DFT results

3R-GaSe, neutral H interstitial, 28 atoms per supercell
functional: PBE+D3(BJ)
calculated widest gap near the Fermi level: 0.639 eV
calculated gap between filled and empty levels: 0.000 eV
observed: undoped GaSe (R3m): band gap = 2.0 eV

ordered Rb₀.₅K₀.₅Ba₁.₅Sr₁.₅ [No. 6]
functional: PBEsol
formation energy: 0.12 eV per atom

ordered Cd₀.₅Hg₀.₅Cl₂ [No. 12], freestanding sheet, 2-layer
functional: r2SCAN+D3(BJ)
electron affinity: 4.99 eV

ordered NiHf₀.₅Ti₀.₅O₃ [No. 146], Cu-for-Ni substitution (site 2 of 2), 1-in-8 replacement
functional: PBE
substitution energy: 0.64 eV

wurtzite InP, neutral In vacancy, 36 atoms per supercell
functional: PBE
remark: doubtful: the moment doesn't fit the electron count, so bands are partly filled on this k-mesh
net spin moment of the cell: 1.498 μB
largest spin moment on one atom: 0.240 μB

NbC [I4/mmm], neutral O interstitial, under -0.8% of biaxial strain in the (001) plane, 32-atom cell
functional: PBEsol
density of states within about 0.4 eV of the Fermi level: 0.331 states/eV per atom

AgLi₅AlSn [No. 160], In-for-Ag substitution, 1-in-4 replacement
functional: PBEsol
substitution energy: -0.11 eV

ordered W₀.₅Mo₀.₅Te₂ [No. 8]
functional: r2SCAN+D3(BJ)
formation energy: -0.19 eV per atom

PdNiSi2 [Pmc21], (010) surface, 17.5 Å film
functional: r2SCAN
density of states within about 0.2 eV of the Fermi level: 0.383 states/eV per atom

ordered Y₂Hf₀.₅Zr₁.₅O₇ [No. 166]
functional: PBE
remark: doubtful
formation energy: -3.52 eV per atom

HfTiSi4 [P2/c]
functional: PET-OMAD-S (machine-learned potential)
lowest optical phonon at the zone centre (negative if imaginary): 85.86 cm⁻¹

L12 PtAu₃
functional: PBE
remark: doubtful: it includes the strain energy of another functional's geometry
formation energy: 0.08 eV per atom